Formula & Symmetry & System & Theory & Result & experiment \\
\hline
orthorhombic Si$_{2}$CO$_{6}$ & Cmcm & - & r2SCAN+rVV10 & magnetic moment 0.00 μB per atom & - \\
trigonal Mn$_{2}$Pd$_{3}$S$_{6}$ & P-3m1 & - & r2SCAN & bulk elastic modulus 51 GPa & - \\
tetragonal TiMn$_{2}$Rh & P4/nmm & - & r2SCAN & density ρ 7.31 g cm⁻³; energy above the convex hull of competing phases 83 meV per atom; cohesive energy E$_{c}$ 4.52 eV atom⁻¹; density of states at the Fermi level 0.56 per eV per atom & - \\
triclinic InReS$_{3}$ & P-1 & - & r2SCAN+rVV10 & calculated E$_{g}$^dir 1.29 eV & - \\
orthorhombic BaHfAg$_{4}$ & Pmma & - & r2SCAN & density ρ 8.47 g cm⁻³; energy above the convex hull of competing phases 37 meV per atom; cohesive energy E$_{c}$ 3.46 eV atom⁻¹; density of states at the Fermi level 0.44 per eV per atom & - \\
pyroxmangite (MnSiO$_{3}$) & - & - & r2SCAN+U & ΔH$_{f}$ -2.71 eV atom⁻¹ & MnSiO3 (rhodonite, P-1): formation enthalpy -1321.6 kJ/mol, or -2.7395 eV/atom (298.15 K) \\
ZrAlSb & P4/nmm & - & r2SCAN+rVV10 & ΔH$_{f}$ -0.46 eV atom⁻¹ & - \\
orthorhombic SrLaAl & Cmcm & - & r2SCAN & ΔH$_{f}$ -0.25 eV atom⁻¹ & - \\
monoclinic Ti$_{2}$MoAs$_{5}$ & Cm & - & r2SCAN+rVV10 & ΔH$_{f}$ -0.63 eV atom⁻¹ & - \\
triclinic Ca$_{3}$YAlTi$_{3}$O$_{12}$ & P1 & (11-2) slab & r2SCAN & surface formation energy 1.43 J/m^2 & - \\
triclinic PtHf$_{2}$S$_{5}$ & P1 & - & r2SCAN+rVV10 & density ρ 6.96 g cm⁻³; energy above the convex hull of competing phases 35 meV per atom; cohesive energy E$_{c}$ 5.81 eV atom⁻¹; density of states at the Fermi level 0.09 per eV per atom & - \\
monoclinic NiFe$_{2}$SiO$_{6}$ & P2/c & - & r2SCAN+U & density ρ 4.68 g cm⁻³; energy above the convex hull of competing phases 53 meV per atom & - \\
monoclinic Li$_{2}$CoTa$_{3}$S$_{7}$ & Pm & - & r2SCAN+rVV10 & largest local moment 2.00 μB; magnetization 0.00 T; absolute spin polarisation at the Fermi level 0.00 %; energetic preference for ferromagnetism over the lowest-lying alternative ordering -155 meV per magnetic atom & - \\
tetragonal Y$_{4}$B$_{3}$ & I4/mmm & - & r2SCAN & ΔH$_{f}$ -0.29 eV atom⁻¹ & - \\
monoclinic KLaV$_{2}$O$_{6}$ & C2 & - & r2SCAN+U & density ρ 5.45 g cm⁻³; energy above the convex hull of competing phases 80 meV per atom & - \\
cubic CaB$_{6}$ & Pm-3m & - & r2SCAN & calculated energy gap 0.00 eV & band gap 1.15 eV (cubic hexaboride, single crystal, ARPES combined with RIXS and x-ray absorption) \\
CdFe2Te4 & I-4 & - & r2SCAN & cell volume per atom 31.9 Å³/atom & - \\
ZrWO5 & P4/nmm & - & r2SCAN+rVV10 & magnetic moment 0.00 μB per atom & - \\
orthorhombic W$_{3}$CrPt$_{8}$ & Pmmm & - & r2SCAN & cell volume per atom 15.1 Å³/atom & - \\
monoclinic PbSnSe$_{3}$ & P2$_{1}$/m & - & r2SCAN+rVV10 & bulk elastic modulus 20 GPa & - \\
MoRh2Cu & P21/m & - & r2SCAN & ΔH$_{f}$ -0.15 eV atom⁻¹ & - \\
monoclinic CuGaO$_{3}$ & P2$_{1}$/c & - & r2SCAN & largest local moment 0.89 μB; magnetization 0.00 T & - \\
tetragonal FeBeSi & P4/nmm & (210) slab, spin-restricted & r2SCAN & surface formation energy 2.45 J/m^2 & - \\
monoclinic C$_{6}$Te$_{2}$F$_{12}$ & P2$_{1}$/c & - & r2SCAN+rVV10 & bulk elastic modulus 14 GPa & - \\
cubic Sr$_{3}$Nb$_{4}$O$_{12}$ & Im-3 & - & r2SCAN & cell volume per atom 13.4 Å³/atom & - \\
Cu2ZnSnO4 & Pbcn & - & r2SCAN+rVV10 & density ρ 6.36 g cm⁻³; energy above the convex hull of competing phases 48 meV per atom; cohesive energy E$_{c}$ 4.40 eV atom⁻¹ & - \\
CdIn2S4 & Fd-3m & - & HSE06 & calculated E$_{g}$^dir 2.35 eV; calculated SOC-corrected band gap 2.22 eV & smallest direct gap 2.5 eV (300 K, reflectivity), band gap 2.2 eV (single crystal, 0 K, electrical measurements) \\
ScOBr & R-3m & - & r2SCAN+D4 & rigidity modulus 22 GPa; Young's modulus 56 GPa & - \\
cubic Hf$_{3}$WN$_{6}$ & Ia-3 & spin-restricted & r2SCAN & density ρ 10.94 g cm⁻³; cohesive energy E$_{c}$ 7.02 eV atom⁻¹ & - \\
CaNiSnN2 & Cc & - & the learned potential PET-OMATPES, at its own relaxed structure and not DFT's & MLIP-relaxed volume 14.58 Å³/atom; formation energy ΔE$_{f}$ with structures relaxed and evaluated by a machine-learned interatomic potential -0.124 eV atom⁻¹; machine-learned force field energy above the hull of competing phases at MLFF-optimised geometries 376 meV per atom & - \\
tetragonal Mg$_{2}$HfV & I4/mmm & - & r2SCAN & cell volume per atom 20.1 Å³/atom & - \\
monoclinic Ga$_{3}$S$_{4}$ & C2/m & - & r2SCAN+rVV10 & cell volume per atom 22.9 Å³/atom & - \\